LiAg2CrO3 (P4_2/mnm) was studied in r²SCAN, where its largest spin moment on one atom equals 2.850 μB.
Within PBE+D3(BJ), Al2Se2ClBr (Pmm2) is found to have a volume of 23 Å³ per atom.
Within r²SCAN, Y2InGaS6 (P-6m2) is found to have a computed smallest direct gap of 0.744 eV.
In3SbBi2 (Pmm2) ((001)-plane biaxial strain: -2%) was studied in GGA-PBEsol, where its lattice constant a equals 4.708 Å, its lattice constant b equals 14.40 Å, its lattice constant c equals 5.024 Å, its density equals 8.619 g/cm³, its mean distance to the nearest neighbour equals 3.042 Å and its shortest distance from Sb to its first shell of neighbours equals 3.010 Å.
Within GGA-PBEsol, GdFeInO4 (I4mm) is found to have a density of 7.611 g/cm³, a mean distance to the nearest neighbour of 2.070 Å, a lattice constant a of 3.817 Å, a lattice constant c of 11.74 Å and a mean distance from the Fe site to its 4 nearest neighbours of 1.909 Å.
γ-TiH (P4_2/mmc) ((001)-plane biaxial strain: -1.2%) was studied in WC, where its mean Fermi velocity equals 2.497 10⁵ m/s, its energy relative to the unstrained cell equals 1.948 meV/atom and its mean in-plane stress, positive in tension equals -2.733 GPa.
PbSiGe6 (Amm2) (+1.6% uniaxial strain along [010], other dimensions held) was studied in GGA-PBE, where its mean distance to the nearest neighbour equals 2.535 Å, its shortest distance from Si to its first shell of neighbours equals 2.529 Å and its longest distance from Si to its first shell of neighbours equals 2.551 Å.
Pt3Zn3Sn2 (Pmm2) ((010) plane strained biaxially by +2%, remaining dimensions unchanged) was studied in PET-MAD-S 1.6 (machine-learned potential), where its energy relative to the unstrained cell equals 10.16 meV/atom and its mean in-plane stress, positive in tension equals 4.458 GPa.
A sheet of SnSe was studied in HSE06@PBE, where its computed band gap equals 1.0 eV.
PdCoSe2 (R-3m) ((0001)-plane biaxial strain: -2.4%) was studied in PET-OMat-S (machine-learned potential), where its energy relative to the unstrained cell equals 7.126 meV/atom and its mean in-plane stress, positive in tension equals -2.904 GPa.
Re2CuAl (Pmmm) was studied in GGA-PBEsol, where its energy of formation equals 0.3 eV per atom.
Heusler TiFe2Sn (Fm-3m) ((001) plane strained biaxially by -2.4%, remaining dimensions unchanged) was studied in r²SCAN, where its energy relative to the unstrained cell equals 26.28 meV/atom and its mean in-plane stress, positive in tension equals -13.33 GPa.
Within r²SCAN, SrGeCO (P3m1) is found to have a density of 4.083 g/cm³, a mean distance to the nearest neighbour of 2.100 Å, a lattice constant a of 3.878 Å, a lattice constant c of 5.878 Å and a mean distance from the Sr site to its 4 nearest neighbours of 2.478 Å.
Within r2SCAN+rVV10, NiAuSn6Bi2 (C2) is found to have a density of states within about 0.2 eV of the Fermi level of 0.424 states/eV per atom.
As measured, unstrained Ca5Ga2As6 (Pbam) has a volume of 23.90 Å³/atom (diffraction). Within r²SCAN, Ca5Ga2As6 (Pbam) (+2.4% biaxial strain in the (100) plane) is found to have a volume of 25 Å³ per atom.
half-Heusler HfNiSi (uniaxial strain ∥ [001]: +2.25%, transverse dimensions constant) was studied in optB86b-vdW, where its computed smallest direct gap equals 1.059 eV.